We ran hybrid DFT (HSE06) on Rb3CuO2 (space group P21/c) and found that its theoretical Eg is 3.06 eV. We ran DFT (r2SCAN) on the (212) surface of V9Fe3Ga4 (space group Pm) and found that its surface formation energy is 2.23 J/m^2. We ran r2SCAN+rVV10 on wurtzite MgSe (space group P6_3mc) and found that its crystallographic density Dx is 3.30 g/cm^3, its energy above the lowest-energy combination of other phases is 14 meV atom⁻¹ and its cohesive energy is 3.71 eV per atom. When MgSe (phase not stated) is measured, the cohesive energy is 662 kJ/mol (heats of formation). When MgSe (rock salt, Fm-3m) is measured, the density is 4.2 g/cm³. We ran a fit to the RPA's screening (on r2SCAN's bands) on ScInS3 (space group Cmc21) and found that its inverse screening length is 1.24 Å⁻¹. When Mn7AuN2 (001) (space group P4/mmm) is calculated with RPBE, the energy of hydrogen adsorption with the revised Perdew–Burke–Ernzerhof (RPBE) functional is -0.07 eV, the energy of nitrogen adsorption with the revised Perdew–Burke–Ernzerhof (RPBE) functional is -0.64 eV and the ΔE_H* − ΔE_N* (RPBE) is 0.56 eV. When Hg16Cd15MoO16Se16 (space group P1) is calculated with DFT (r2SCAN), the crystallographic density Dx is 7.79 g/cm^3, the energy above the lowest-energy combination of other phases is 185 meV atom⁻¹, the cohesive energy is 2.43 eV per atom and the density of states at the Fermi level is 0.04 per eV per atom. When selenium in an interstitial position (Se_i) in Zr3GaO (space group Cmcm) is calculated with DFT (r2SCAN), the volume occupied by a single inserted Se atom is 31.0 Å3 and the M_tot(host cell + one Se atom) − M_tot(host cell) is 0.00 Bohr magnetons. When VNiB (space group Cmcm) is calculated with DFT (r2SCAN), the crystallographic density Dx is 7.04 g/cm^3, the energy above the lowest-energy combination of other phases is 43 meV atom⁻¹, the cohesive energy is 5.75 eV per atom and the density of states at the Fermi level is 0.61 per eV per atom. We ran DFT (r2SCAN) on BaMg2O3 (space group Cmc2_1) (NSP calculation) and found that its crystallographic density Dx is 4.29 g/cm^3 and its cohesive energy is 5.14 eV per atom. When Tm3InN (space group Pm-3m) is calculated with DFT (r2SCAN), the minimum anti-site pair energy is 5.59 eV. When Ca2Pd4As3 (space group P-62m) is calculated with DFT (r2SCAN), the theoretical Eg is 0.00 eV. We ran DFT (r2SCAN) on CaAl2O4 (space group P4_122) and found that its cell volume per atom is 10.5 A^3/atom. Experimentally, CaAl2O4 (P21/c) has a volume of 12.73 Å³/atom (diffraction). We ran DFT (r2SCAN) on the (01-12) surface of Cu8Al7VO16 (space group R-3m) and found that its surface formation energy is 1.04 J/m^2. When Tb2TiAl9 (001) (space group P4/mmm) is calculated with DFT (r2SCAN), the surface formation energy is 1.30 J/m^2. When ilmenite CdTiO3 is calculated with HSE06 with spin-orbit coupling where it matters, over all directions, the conduction-band effective mass is 2.01 m_e. When Zn2MnPd2O8 (space group C2/m) is calculated with r2SCAN+U, the ΔEf is -1.21 eV per atom.